Calculations on tetragonal La3YSc4Sb4 in I4mm (sheared by +5.4% between the [001] and [100] axes) with r2SCAN (remark: without LO-TO splitting) yield a top optical phonon of 238 cm-1.

In the lab, MgSiO3 (R-3) at ambient pressure shows a highest zone-centre phonon of 802 cm⁻¹ (powder, 293 K, Raman spectroscopy). With PET-MAD-S 1.6 (machine-learned potential), we obtain for high-pressure clinoenstatite (MgSiO3) in C2/c (at 8 GPa) (remark: without LO-TO splitting) a top optical phonon of 1085 cm-1.

Calculations on Si5C in P3m1 (+1.6% biaxial strain in the (0001) plane, other dimensions held) with HSE06 (remark: without LO-TO splitting) yield a top optical phonon of 747 cm-1.

With r2SCAN, we obtain for Li4HF3 in Pm-3m (+0.75% shear strain between [110] and [001]) (remark: without LO-TO splitting) a top optical phonon of 985 cm-1.

Calculations on 3R-TaSe2 with rVV10 (remark: without LO-TO splitting) yield a top optical phonon of 237 cm-1.

With HSEsol, we obtain for CrB-type NbB in Cmcm (remark: without LO-TO splitting) a top optical phonon of 627 cm-1.

Calculations on monoclinic ZnBr3 in C2 (cell parameters taken from CdBr3) with PET-OMAD-S (machine-learned potential) (remark: without LO-TO splitting) yield a top optical phonon of 219 cm-1.

With HSE06, we obtain for hexagonal YAu4Sn in P6/mmm (remark: without LO-TO splitting) a top optical phonon of 189 cm-1.

Calculations on cubic TiMnRhPb in F-43m with r2SCAN (remark: without LO-TO splitting) yield a top optical phonon of 226 cm-1.

With HSE12, we obtain for tetragonal TiIrRhAl in I-4m2 (remark: without LO-TO splitting) a top optical phonon of 346 cm-1.

With PET-OMAD-S (machine-learned potential), we obtain for VWMoRu in F-43m (remark: without LO-TO splitting) a top optical phonon of 239 cm-1.

Calculations on cubic ordered Al0.75In0.25Se in Pm-3m (uniaxially strained by +1.6% along [110]) with r2SCAN (remark: without LO-TO splitting) yield a top optical phonon of 185 cm-1.

With PBEsol, we obtain for tetragonal PbGaAlS4 in P4/nbm (remark: without LO-TO splitting) a top optical phonon of 470 cm-1.

Calculations on tetragonal BaZnGa3 in I4mm with HISS (remark: without LO-TO splitting) yield a top optical phonon of 186 cm-1.

Calculations on rhombohedral LiAgPb2I6 in R3 (pressurized to 4 GPa) with PBEsol (remark: without LO-TO splitting) yield a top optical phonon of 287 cm-1.

With HSE06, we obtain for cubic TiAl3 (remark: without LO-TO splitting) a top optical phonon of 354 cm-1.